TaNbC [P3m1] / SevenNet-l3i5 (machine-learned potential) (remark: without LO-TO splitting) / top optical phonon: 653 cm-1
AlB2-type B2Y / DFT (PBEsol) / density: 5.174 g/cm³ / mean distance to the nearest neighbour: 2.156 Å / lattice constant a: 3.274 Å / lattice constant c: 3.821 Å / mean distance from the Y site to its 12 nearest neighbours: 2.687 Å; vs measured: density 5.07 g/cm³ (AlB2 type, X-ray density), a = 3.29, c = 3.835 Å (diffraction)
CaCu5-type LaCu5 [P6/mmm] / DFT (r2SCAN) / resistivity from phonons at 300 K (in the basal plane): 34.22 μΩ cm / resistivity from phonons at 300 K (along c): 14.86 μΩ cm / electron-phonon coupling constant λ: 0.504 / electrons' mean free path at 300 K: 5.025 nm
Mo2NbTi [Fm-3m] / DFT (PBEsol) / Drude plasma energy (mean over directions): 7.824 eV / resistivity times mean free path, ρλ (mean over directions): 5.175 10⁻¹⁶ Ω m² / Poisson's ratio (Hill average): 0.395 / longitudinal speed of sound in a polycrystal: 5.558 km/s / transverse speed of sound in a polycrystal: 2.319 km/s / elastic Debye temperature: 311.2 K